Y2ScBN4 in Cm was studied in HSEsol, where its calculated lowest direct bandgap equals 2.826 eV. Within PBE0@PBE, orthorhombic AgBiI4 in Imma (under +3% shear between [100] and [001]) is found to have a calculated lowest direct bandgap of 2.949 eV. In experiments on AgBiI4 (alloy, Fd-3m), the smallest direct gap is 1.8 eV (film, UV-vis absorption). Within HSE03, a sheet of TiS2 is found to have a calculated lowest direct bandgap of 0.941 eV. Within PBE+D3(BJ), tetragonal Ba3SnS5 in I4/mcm (+3% biaxial strain parallel to (001)) is found to have a calculated lowest direct bandgap of 1.538 eV. Ge was studied in PBE0, where its calculated lowest direct bandgap equals 0.763 eV. orthorhombic LaYAl2O6 in Imm2 (ε_biax = +1.5% in the (001) plane, all other strains zero) was studied in HSE06@PBE, where its calculated lowest direct bandgap equals 6.158 eV. Al3B5P8 in Pmm2 was studied in optB88-vdW, where its calculated lowest direct bandgap equals 1.071 eV. Al3B5N8 in Pmm2 (at 3 GPa) was studied in rev-vdW-DF2, where its calculated lowest direct bandgap equals 3.635 eV. GaP in R-3m was studied in rVV10, where its calculated lowest direct bandgap equals 1.061 eV. As measured, GaP (zincblende, F-43m) has a smallest direct gap of 2.78 eV (300 K). Within GGA-PBEsol, SnGeSeS3 in P1 is found to have a calculated lowest direct bandgap of 1.716 eV. rhombohedral AlBiFe2O6 in R3 was studied in LDA, where its calculated lowest direct bandgap equals 0.284 eV. orthorhombic Pb2ZrTiO6 in Pmm2 was studied in HSE06, where its calculated lowest direct bandgap equals 3.588 eV. Within B3LYP, HfSSe in P2/m (+3% biaxial strain in the (100) plane) is found to have a calculated lowest direct bandgap of 1.987 eV. Within HSE06@PBE, a sheet of SnGeSeTe (uniaxial strain εxx = +0.8%, x ∥ shortest lattice vector) is found to have a calculated lowest direct bandgap of 0.971 eV. vacancy-ordered double perovskite Rb2SnBr6 (-1.5% biaxial strain parallel to (001)) was studied in HSE06@PBE, where its calculated lowest direct bandgap equals 2.185 eV. Within HSEsol, tetragonal Cu2InGaSe4 in I-4 is found to have a calculated lowest direct bandgap of 0.999 eV. tetragonal Ge2SiN4 in I-42d (-2.25% biaxial strain parallel to (100)) was studied in r²SCAN, where its calculated lowest direct bandgap equals 3.304 eV. orthorhombic Au2S3 in Fdd2 was studied in PBE0@PBE (remark: doubtful: the step to a band edge, which was taken from another method's bands, may not hold here), where its calculated lowest direct bandgap equals 1.463 eV. Within HSE06, rhombohedral Sb3AsSe3 in R3m (+2.4% uniaxial deformation along [1-100], cell otherwise fixed) is found to have a calculated lowest direct bandgap of 1.792 eV. Within HSE06@PBE, K2LiBiCl6 in P4/mmm is found to have a calculated lowest direct bandgap of 2.029 eV. Within PBE0@PBE, a sheet of Bi3InSeSTe4 is found to have a calculated lowest direct bandgap of 2.331 eV. Within LDA, monoclinic YInSc2Al2N6 in C2 (ε_[010] = -0.8%, uniaxial) is found to have a calculated lowest direct bandgap of 1.935 eV. orthorhombic ZnGeO2 in Pnma (same cell size and shape as SnGeO2) was studied in HSE06@PBE, where its calculated lowest direct bandgap equals 2.458 eV. tetragonal Zn2SeS in P-4m2 (+2% biaxial strain parallel to (001)) was studied in GW (G0W0 from PBE), where its calculated lowest direct bandgap equals 2.539 eV. cubic AlP was studied in HSE06@PBE, where its calculated lowest direct bandgap equals 4.138 eV. Experiment gives AlP (F-43m) a smallest direct gap of 3.6 eV (298 K). rhombohedral MoSeTe in R3m (-2.4% biaxial strain parallel to (0001)) was studied in HSE06@PBE, where its calculated lowest direct bandgap equals 1.783 eV. trigonal KAgBr2 in P-3m1 (at 3 GPa) was studied in PBE0, where its calculated lowest direct bandgap equals 4.012 eV. tetragonal Y2ScInN4 in I4/mmm was studied in GGA-PBE, where its calculated lowest direct bandgap equals 0.487 eV. Within r²SCAN, trigonal Ba2SrSi6N2O12 in P3 (at 6 GPa) is found to have a calculated lowest direct bandgap of 5.832 eV. Within HSE03, orthorhombic SrCaTi2O6 in Cmmm (-1% biaxial strain parallel to (001)) is found to have a calculated lowest direct bandgap of 3.431 eV. Within GW (G0W0 from PBE), rock-salt RbH in Fm-3m is found to have a calculated lowest direct bandgap of 5.263 eV. In the lab, RbH (Fm-3m) shows an optical gap of 4.91 eV (at an unstated temperature, by optical transmission). Within WC, layered perovskite Na2La2Ti3O10 is found to have a calculated lowest direct bandgap of 2.229 eV. In the lab, it shows a band gap of 3.5 eV (powder).